DFT results

compound	space group	system	theory	remark	top zone-centre optical mode [cm⁻¹]	experimental value
BaPb<sub>2</sub>Ti<sub>3</sub>O<sub>9</sub>	Cmmm, #65	-	SevenNet-0 (machine-learned potential)	without LO-TO splitting	716	-
InGa<sub>5</sub>As<sub>3</sub>Sb<sub>3</sub>	Cm, #8	-	SevenNet-0 (machine-learned potential)	without LO-TO splitting	204	-
rhombohedral elemental antimony	R-3m, #166	uniaxial [0001] strain of +1.5%	r²SCAN	without LO-TO splitting	160	unstrained Sb (rhombohedral beta-phase (grey arsenic type), R-3m): highest zone-centre phonon 149.2 cm⁻¹ (Raman spectroscopy)
tausonite (strontium titanium oxide)	-	+0.75% biaxial strain parallel to (111)	GGA-PBEsol	without LO-TO splitting	526	unstrained SrTiO3 (cubic perovskite, Pm-3m): highest zone-centre phonon 546.1 cm⁻¹ (single crystal, 300 K, FTIR reflectivity)
zincblende gallium monoarsenide	-	-	r2SCAN+D3(BJ)	without LO-TO splitting	275	highest zone-centre phonon 267.5 cm⁻¹ (zone-centre TO phonon)
antiperovskite La<sub>3</sub>InN	-	P = 1 GPa	PET-MAD-S 1.6 (machine-learned potential)	without LO-TO splitting	243	-
Co5Cu	P-6m2	-	SevenNet-0 (machine-learned potential)	without LO-TO splitting	295	-
Sc<sub>2</sub>AlN<sub>3</sub>	I4/mmm, #139	-	GGA-PBE	without LO-TO splitting	699	-